DFT results

[hybrid DFT (HSE06)] β-trisilicon tetranitride, platinum on the silicon site, charge -3, spin 1/2, about C1 symmetry, nucleus: N with 2 Si at 1.64 to 1.67 Å and 1 Pt at 2.00 Å, 2.0 Å from the atom with the most spin: smallest-magnitude principal value of the ¹⁴N hyperfine tensor = 0.82 MHz, ¹⁴N principal hyperfine coupling constant (middle by magnitude) = 1.33 MHz, principal ¹⁴N hyperfine coupling constant of largest magnitude = 6.19 MHz, core-polarization correction to the ¹⁴N Fermi-contact hyperfine coupling = -1.08 MHz
[DFT (r2SCAN)] Ga dangling bond (backed by three As) with added Cl near the interface of Al2O3 on In0.5Ga0.5As(110), 0.8 Å inside In0.5Ga0.5As from its lower (110) interface with Al2O3 (interface 2) (remark: one site in one model; the site was built around H, so may be tight; a lower structure may be missing; the passivant also bonds to other atoms; includes a wider rearrangement of the stack; not checked against measurements): passivation energy referenced to molecular Cl2 (negative = exothermic, EF at mid-gap of In0.5Ga0.5As) = -2.78 eV, passivation reaction energy (negative if exothermic) from HCl, releasing 1/2 H2 (Fermi level at mid-gap of In0.5Ga0.5As) = -1.81 eV
[ωB97M-V//ωB97X-D3(BJ)] gas-phase dissociative ionization e⁻ + HfCl2(OtBu) → HfCl2⁺ + OtBu + 2 e⁻ (remark: not checked against measurements): thermodynamic threshold energy at 0 K = 12.91 eV
[rev-vdW-DF2] loss of one H atom from adsorbed CH3CH2CH2CH to the surface, forming CH3CH2CH2C* and H*, on Si-terminated CoSi2(111): C–H distance in the transition state, breaking bond = 1.59 Å, magnitude of the TS imaginary frequency with the slab atoms held fixed = 767 cm⁻¹, net adsorbate charge at the transition state from Bader analysis = -0.91 e, zero-point energy correction to the forward activation energy = -0.16 eV
[DFT (PBEsol)] Ru (elemental ruthenium), interstitial fluorine (F_{i}) diffusion, path: the lowest for long-range travel along one line: migration barrier Em = 0.49 eV
[LAK on r²SCAN geometries] amorphous In-Ga-Zn oxide (In:Ga:Zn = 3:1:2), In atom (neighbours O at 2.05, 2.06, 2.14, 2.14 and 2.20 Å; nearest metal In at 3.23 Å; 2.59 Å from the defect) at an O vacancy (charge +2; the missing O was bonded to 3 In; nearest metals In at 2.1 Å, In at 2.2 Å, In at 2.6 Å, In at 2.7 Å and Zn at 3.6 Å) (remark: such values missed their lab check, which had only other elements; a learned potential made the glass): ¹¹⁵In quadrupolar coupling constant C_Q = 248 MHz, asymmetry ηQ of the quadrupole coupling tensor = 0.17
[RPBE//r²SCAN+rVV10] Cl-terminated rutile TiO2(110) with terminal and bridging chlorine coverages of 2.6 and 2.6 nm⁻², respectively, etch step *TiCl2 + *O + HF(g) + HF(g) → *TiCl2-F + *O-H + HF(g) (HF splitting its H-F bond over TiCl2 and O, with a second HF as the proton's relay), site with one Ti having initial d(Ti–O) = 1.83, 1.84, 1.96, 2.01 Å and d(Ti–Cl) = 2.47, 2.50 Å, cell area 1.15 nm² (remark: not checked against measurements; includes the strain of a crowded layer; sensitive to the slab's thickness): initial-state coadsorption energy E_coads for both molecules (negative values indicate binding) = -0.43 eV
[binary-encounter-Bethe (BEB) theory on Hartree-Fock orbitals with an ωB97M-V threshold] gaseous Ir(CO)4, name: tetracarbonyliridium (remark: not checked against measurements; Hartree-Fock's electronic state may differ from DFT's): total electron-impact ionization cross section at 50 eV = 13.0 Å², total electron-impact ionization cross section at 70 eV = 14.6 Å², total electron-impact ionization cross section at 100 eV = 14.9 Å², total electron-impact ionization cross section at 200 eV = 12.8 Å², total electron-impact ionization cross section at 500 eV = 7.98 Å², total electron-impact ionization cross section at 1000 eV = 4.97 Å²
[CCSD(T)//ωB97X-D3(BJ)] gas-phase dissociative ionization e⁻ + AgMe → Ag + CH3⁺ + 2 e⁻ (remark: not checked against measurements): thermodynamic threshold energy at 0 K = 11.66 eV
[r²SCAN molecular dynamics] bare Pt(111), one impact of a neutral 6.8 eV Xe atom, incident at 45° from the normal, on a line that passes 1.72 Å from Pt at the top and 1.99 Å from Pt at the top, slab at 0 K, at the moment of the greatest force on the projectile (remark: one trajectory, not a mean): force F exerted on the projectile = 8.9 eV/Å, internuclear distance between the projectile and the closest Pt atom = 2.23 Å, projectile depth d below the host's uppermost atom (d < 0 above it) = -2.05 Å, projectile kinetic energy = 4.31 eV
[PW6B95-D3(BJ)//ωB97X-D3(BJ)] MoO2Br2 + H2 → Mo(OH)2Br2 (addition, gas phase) (remark: not checked against measurements): enthalpy of activation at 298 K (singlet pathway, from separated reactants) = 208.5 kJ/mol
[rev-vdW-DF2] reaction Ti(N(CH3)2)N* → TiN* + N(CH3)2* on N/Ti-terminated TiN(100) (remark: this method puts whole depositions too far uphill): reaction energy with each species adsorbed separately = 1.31 eV
[hybrid DFT (HSE06)] CuAu-I GaAlAs2, silver on the aluminum site, alloy with an ordered atomic arrangement (remark: a charge may not be stable): maximum stable charge state, q_max = 1 e
[HSE06 ΔSCF on r²SCAN geometries] amorphous InGaZnO4 (cooled at 270 K/ps), nearest metal to an H on metal at an O vacancy holding one H (charge -1; with two electrons trapped on metals) (remark: not checked against measurements; a learned potential made the glass; most sites may ionize in a larger cell; most sites include a lasting rearrangement of the glass; most sites are probably less stable than at charge +1): 1-standard-deviation spread of the Zn 2p XPS chemical shift over the 7 sites at which that atom is zinc = 0.23 eV
[r²SCAN molecular dynamics] fluorinated monoclinic HfO2(001), with 7.6 bridging F per nm², recoil ejection of Hf from the surface, kick along the outward normal to the Hf atom, which has 4 Hf-O and 2 Hf-F bonds to the surface and lies 1.13 Å below the highest atom, 1.06 nm² cell at 0 K (remark: not checked against measurements; may be off, as the trajectory didn't conserve energy well): estimated kinetic energy of outward center-of-mass motion of escaped HfF2O for a recoil of 17.35 eV = 0.76 eV
[DFT (r2SCAN)] zinc-blende SiGe [F-43m], Y on Si's site, an ordered alloy, net spin 0 μB at charge +1 and 1 μB at charge 0 (remark: such energies were too low in their lab check): Eem^vert (e⁻ capture, initial q = +1) = 0.61 eV, vertical absorption energy for exciting a valence band electron to the defect at charge +1 = 0.16 eV
[RPBE] TaGa3 [I4/mmm]: cell parameter a = 3.862 Å, lattice constant c = 8.819 Å; vs measured: a = 3.79, c = 8.94 Å (diffraction)
[DFT (LDA)] polar orthorhombic (Pca21) Hf0.5Zr0.5O2 with Ti on 6.25% of the cation sites, stress-free, one quasi-random Hf15Zr15Ti2O64 cell (remark: not checked against measurements): a-axis lattice constant = 5.185 Å, b-axis length = 4.976 Å, c = 4.999 Å
[PBEsol on rescaled r²SCAN geometries] Ni3Si (trinickel silicide) [Pm-3m], F bound to the Si vacancy, F coordinated by 12 Ni, vacancy formation energy included, F referenced to F2 gas and removed Si to elemental Si (remark: not checked against measurements): E_sol (no ZPE) = 3.12 eV
[PBE0-D3(BJ)//ωB97X-D3(BJ)] HfF3(OH) → HfF3 + OH (gas phase) (remark: not checked against measurements): dissociation energy at 0 K = 5.61 eV
[ωB97M-V//ωB97X-D3(BJ)] the gas-phase dissociation Ca(allyl) → Ca + allyl (remark: not checked against measurements): dissociation energy at 0 K = 1.41 eV
[RPBE + dilute-defect thermodynamics with r²SCAN vibrations] Ru2Al3 [I4/mmm], aluminum vacancy, 4-fold Wyckoff position with 4mm site symmetry (remark: the same calculation in r2SCAN missed its lab check on diffusion in compounds; uses lower magnetic states in which it wasn't relaxed): log₁₀ of the thermal-equilibrium defect concentration per lattice site at 400 °C at exact stoichiometry = -14.3, log10 of the equilibrium defect concentration per lattice site at 400 °C with 0.2 at.% excess Al = -18.6, log10 of the equilibrium defect concentration per lattice site at 400 °C with 0.2 at.% excess Ru = -9.9
[LDA on r²SCAN geometries] GaP (gallium monophosphide) [F-43m], (111) coherent twin boundary, rotation twin, +3% strain along the plane normal (tension positive), mechanical work at that constant stress taken into account: potential energy offset for electrons across the fault, cation-face side minus anion-face side = -0.008 eV
[HSE06 ΔSCF on r²SCAN+rVV10 geometries] Si(100)-(2×1):H with H–Si–Si–H dimers, Si atom (in Cl2HSi; bonded to H and 2 Cl, and to Si of the surface) of the adsorbed product of the step Si-H* + SiHCl3 → Si-SiHCl2* + HCl, at a coverage of 0.85/nm² (remark: its lab check passed, but had no case like this; the product may have lower forms): Si 2p3/2 core ionization energy (relative to the vacuum level of the surface with no adsorbate, calibrated using one experimental peak) = 106.46 eV, Si 2p3/2 core-level shift with respect to the substrate line = 2.55 eV